Computed values

hexagonal tungsten mononitride (space group No. 187); GGA-PBEsol (remark: without LO-TO splitting); highest zone-center phonon 483 cm-1
tetragonal GaAlN₂ (space group No. 123), +1.6% (001) biaxial strain, out-of-plane dimension fixed; GGA-PBEsol (remark: without LO-TO splitting); highest zone-center phonon 629 cm-1
rhombohedral Li₂TaSbO₆ (space group No. 148); GGA-PBE (remark: without LO-TO splitting); highest zone-center phonon 823 cm-1
Sc2InAlN4 (space group P2/m); LDA (remark: without LO-TO splitting); highest zone-center phonon 697 cm-1
Ga2AlP3 (space group Imm2); GGA-PBEsol (remark: without LO-TO splitting); highest zone-center phonon 434 cm-1
NaCl-type hafnium carbide, -3% uniaxial deformation along [001]; r²SCAN (remark: without LO-TO splitting); highest zone-center phonon 516 cm-1
ReO3-type tungsten(VI) oxide, under biaxial strain of +3% in the (001) plane; PET-OMat-S (machine-learned potential) (remark: without LO-TO splitting); highest zone-center phonon 604 cm-1
monoclinic Zn₂Al₅ (space group No. 12); MACE-MPA-0 (machine-learned potential) (remark: without LO-TO splitting); highest zone-center phonon 266 cm-1
trigonal Zn₄Se₃Te (space group No. 156); SevenNet-0 (machine-learned potential) (remark: without LO-TO splitting); highest zone-center phonon 207 cm-1
tetragonal In₃GaAl₂Sb₆ (space group No. 115), under biaxial strain of -1% in the (001) plane; GGA-PBEsol (remark: without LO-TO splitting); highest zone-center phonon 320 cm-1
tetragonal InTe (indium monotelluride) (space group No. 140); PET-OMAD-S (machine-learned potential) (remark: without LO-TO splitting); highest zone-center phonon 182 cm-1
La2YLuO6 (space group Pm); MACE-MPA-0 (machine-learned potential) (remark: without LO-TO splitting); highest zone-center phonon 524 cm-1
rhombohedral Zn₂AsBr (space group No. 160); LDA (remark: without LO-TO splitting); highest zone-center phonon 269 cm-1
alpha-Sn (space group Fd-3m); GFN1-xTB (tight binding) (remark: without LO-TO splitting); highest zone-center phonon 220 cm-1 [lab value: Sn (diamond cubic (alpha-Sn), Fd-3m): highest zone-centre phonon 198 cm⁻¹ (film, 300 K, Raman spectroscopy)]
GaAlS3 (space group R-3); LDA (remark: without LO-TO splitting); highest zone-center phonon 412 cm-1
hexagonal Mg₂SbTe₂ (space group No. 194); PBE+D3(BJ) (remark: without LO-TO splitting); highest zone-center phonon 240 cm-1